- wurtzite ZnTe (space group P63mc), Mg substituting for Zn, 1 in 18: rVV10 calculated largest gap near EF 0.996 eV, calculated gap between the highest occupied and lowest unoccupied levels 0.996 eV [expt.: ZnTe (P63mc): band gap 2.3 eV (nanostructure, micro-photoluminescence of single nanowires at room temperature)]
- ordered Sc0.625Al0.375N (space group P-4), P_N (next to 2 Al and 2 Sc), 1/16 substitution: TPSSh calculated largest gap near EF 2.693 eV, calculated gap between the highest occupied and lowest unoccupied levels 2.693 eV
- WSSe (space group Pnnm), neutral V_S, 24-atom simulation cell: MGGAC calculated largest gap near EF 0.617 eV, calculated gap between the highest occupied and lowest unoccupied levels 0.617 eV [expt.: WSSe (P3m1): optical gap 1.84 eV (film, 1 layer, photoluminescence band centre)]
- ordered Ga0.25Al0.75N (space group I-42m), As_N, 1/20 substitution: r2SCAN calculated largest gap near EF 2.732 eV, calculated gap between the highest occupied and lowest unoccupied levels 2.732 eV [expt.: Ga0.25Al0.75N (alloy, wurtzite, P63mc): band gap 5.25 eV (film, 300 K, deep-UV photoluminescence)]
- tetragonal SrTiO3 (space group I4/mcm), K substituting for Ti, 1 in 8: PBEsol calculated largest gap near EF 1.704 eV, calculated gap between the highest occupied and lowest unoccupied levels 0.000 eV [expt.: undoped SrTiO3 (perovskite, I4/mcm): band gap 3.26 eV (single crystal, 3 K, optical absorption)]
- Al2SnWO8 (space group Cm): DD-RSH-CAM calculated largest gap near EF 5.057 eV, calculated gap between the highest occupied and lowest unoccupied levels 5.057 eV
- Ge5Si7 (space group Pm), C_Ge (site 1 of 5), 1/10 substitution: GFN1-xTB (tight binding) calculated largest gap near EF 0.274 eV, calculated gap between the highest occupied and lowest unoccupied levels 0.274 eV
- α-Zn3V2O8: HISS calculated largest gap near EF 5.292 eV, calculated gap between the highest occupied and lowest unoccupied levels 5.292 eV [expt.: band gap 2.96 eV (powder, UV-vis absorption edge with integrating sphere)]